Calculated properties

hexagonal beryllium selenide BeSe (P63mc) was studied in r2SCAN+rVV10, where its ρ equals 4.28 g cm⁻³, its decomposition energy ΔEd (compound minus competing phases) equals -940 meV atom⁻¹ and its cohesive energy of the solid equals 4.23 eV atom⁻¹. Experiment gives BeSe (F-43m) a cohesive energy of 725 kJ/mol, or 3.76 eV per atom (heats of formation). Experiment gives BeSe (sphalerite, F-43m) a density of 4.315 g/cm³.

Within HSE06+D3, rhombohedral lutetium telluride Lu2Te3 (R-3m) is found to have a computed VBM–CBM gap of 1.2 eV.

cubic nickel aluminum silicide Ni9Al8Si8 (F-43m) was studied in r2SCAN, where its total magnetic moment per atom equals 0.0 μB per atom.

Within r2SCAN, V_N⁰ in tetragonal Mg3AsN (I4/mcm) (remark: unsure) is found to have a change in net magnetic moment per vacancy of 0.00 μ_B.

ScSbO2 (R-3m) was studied in r2SCAN, where its V/N equals 15 Å3/atom.

monoclinic holmium nickel boride HoNi2B2 (C2/c) was studied in r2SCAN, where its V/N equals 12 Å3/atom. Measurements on it find a volume of 12.08 Å³/atom (diffraction).

Within r2SCAN+rVV10, orthorhombic Mg6Sb2Te3 (Imm2) is found to have a bulk modulus B0 of 38 GPa.

Within r2SCAN, TbNiGa4 (Cmcm) is found to have a bulk modulus B0 of 99 GPa.

Within r2SCAN, Rh5Ge3 (P-3m1) is found to have a V/N of 15 Å3/atom.

Within r2SCAN+U, orthorhombic CaFeO3 is found to have a rigidity modulus of 84 GPa and a Young's modulus of elasticity of 218 GPa.

monoclinic rubidium scandium telluride RbSc3Te5 (C2/m) was studied in HSE06, where its computed VBM–CBM gap equals 1.1 eV.

H_i in orthorhombic rubidium gallium oxide RbGa3O5 (Pmma) was studied in r2SCAN, against HSE06's band edges, where its formation energy of H_i⁺ at the VBM relative to H2 gas equals -2.21 eV.

Within r2SCAN, orthorhombic thorium titanium nitride ThTiN2 (Pmmn) is found to have a bulk modulus B0 of 213 GPa.

Within r2SCAN+rVV10, rhombohedral potassium aluminum titanium nitride KAlTi2N4 (R-3m) is found to have a ρ of 4.21 g cm⁻³, a decomposition energy ΔEd (compound minus competing phases) of 35 meV atom⁻¹ and a cohesive energy of the solid of 5.67 eV atom⁻¹.

orthorhombic BeB2ON2 (Cmc21) was studied in r2SCAN, where its rigidity modulus equals 281 GPa and its Young's modulus of elasticity equals 649 GPa.

trigonal potassium yttrium zinc phosphide KYZn4P4 (P-3m1) was studied in r2SCAN+rVV10, where its computed VBM–CBM gap equals 0.4 eV.

monoclinic strontium bismuth telluride Sr9Bi2Te6 (P21/c) was studied in HSE06, where its computed VBM–CBM gap equals 1.6 eV.

monoclinic Co3AsO8 (C2/m) was studied in r2SCAN+U, where its V/N equals 10 Å3/atom.

NiMo2O7 (P-1) was studied in r2SCAN+U+rVV10, where its total magnetic moment per atom equals 0.0 μB per atom.

Within r2SCAN, triclinic titanium oxide TiO2 (P-1) is found to have a bulk modulus B0 of 85 GPa. When TiO2 (phase not stated) is measured, the bulk modulus is 214 GPa (adiabatic).

rhombohedral Mg2MnGeO6 (R3) was studied in r2SCAN+U, where its ΔEf equals -2.4 eV atom⁻¹.

Within r2SCAN, monoclinic Na3SnGe2P3 (Cm) is found to have a bulk modulus B0 of 40 GPa.

Within r2SCAN+rVV10, YNb4Se8 (P63/mmc) is found to have a bulk modulus B0 of 67 GPa.

The (2-1-12) surface of trigonal barium niobium oxide BaNb2O6 (P-3) was studied in r2SCAN, where its specific surface energy equals 0.6 J/m².

Within PBEsol, monoclinic ordered Ba1.5Sr0.5Si (P21/m) is found to have a ρ of 4.36 g cm⁻³, a decomposition energy ΔEd (compound minus competing phases) of -1 meV atom⁻¹ and a DOS at the Fermi level of 0.02 per eV per atom.

Within r2SCAN+rVV10, CuMg2AlSe4 (Pmn21) is found to have a bulk modulus B0 of 60 GPa.

Within r2SCAN, C_i in cubic intermetallic Y6Pd16In7 (Fm-3m) is found to have a lattice volume expansion due to a single carbon interstitial of -7.1 Å^3 and a change in total magnetic moment of the cell on adding one C atom of 0.00 μ_B.

Ba2BiInS5 (Pnma) was studied in the study of doping limits (r2SCAN+rVV10, against HSE06's band edges), where its p-type Fermi level limit above Ev equals 0.34 eV, its n-type doping limit below the conduction band minimum equals 0.91 eV and its max(n-type doping limit below CBM, p-type doping limit above VBM) equals 0.91 eV.

triclinic Ag8In8AsTe7S7At (P1) was studied in r2SCAN, where its rigidity modulus equals 13 GPa and its Young's modulus of elasticity equals 37 GPa.

rhombohedral FeSiTe3 (R-3) was studied in r2SCAN+rVV10, where its V/N equals 28 Å3/atom.

tetragonal gadolinium zirconium rhenium oxide GdZr6ReO16 (I422) was studied in r2SCAN, where its ρ equals 7.06 g cm⁻³ and its cohesive energy of the solid equals 7.15 eV atom⁻¹.

Within the study of adsorption in HSE06+D4 (starting from r2SCAN's structures), the (001) surface of monoclinic Mg4Ta6Mo6InGeC9 (Cm) (remark: on one of two sides that nearly tie) is found to have a HSE06-D4 Ead of O of -0.69 eV and an E_ads(C) − E_ads(O) (HSE06+D4) of 3.83 eV.